revPBE+D3(BJ) predicts that BBrN2Sr2 (R-3m) ((0001) in-plane biaxial strain of -1%) has a calculated direct band gap of 3.347 eV. PET-OMat-S (machine-learned potential) predicts that CoCu5Ni4 (P-6m2) ((0001) in-plane biaxial strain of +3%) has a volume of 12 A^3/atom. PBEsol predicts that Li2CoGeO4 (P2/m) (+1% uniaxial strain along [010]) has a total magnetic moment per atom of 0.4 μB per atom. PBEsol gives ordered MoSe1.5Te0.5 (Pmn21) a calculated direct band gap of 0.806 eV. In the lab, MoSe1.5Te0.5 (alloy, P63/mmc) shows an optical gap of 1.42 eV (1 layer, photoluminescence peak). PBE+D3(BJ) gives As2Cl2SbTa (P3m1) a volume of 23 A^3/atom. r²SCAN gives HfNbO8VZr (I-4) a heat of formation of -3.2 eV atom⁻¹. MACE-MPA-0 (machine-learned potential) gives ordered W0.5Mo0.5Zn6 (R-3m) (-4.5% (0001) biaxial strain, out-of-plane dimension fixed) an elastic strain energy of 74.06 meV/atom and an average of the two in-plane principal stresses (tension taken as positive) of -18.03 GPa. PBEsol predicts that I6Li2PbSn (P4/mmm) has a harmonic average of the effective mass of holes over crystal directions of 0.050 mₑ. PBEsol gives BrCs3I2 (C2/m) (at a pressure of 6 GPa) a m_e* of 0.42 mₑ. HSE06@PBE gives a nanosheet of I4NbS2Se2Ta (+3% in-plane uniaxial strain perpendicular to the shortest lattice vector) a calculated direct band gap of 2.263 eV. PET-MAD-S 1.6 (machine-learned potential) predicts that MgO3Zn2 (P3m1) ((0001) in-plane biaxial strain of -2.4%) has a volume of 12 A^3/atom. PBEsol gives Mo2Pt4NiSi5 (Pm) (+2% uniaxial strain along [001]) a density of states within about 0.4 eV of the Fermi energy of 0.453 states/eV per atom, an elastic strain energy of 3.113 meV/atom and a uniaxial stress (+ tensile, − compressive) of 3.649 GPa.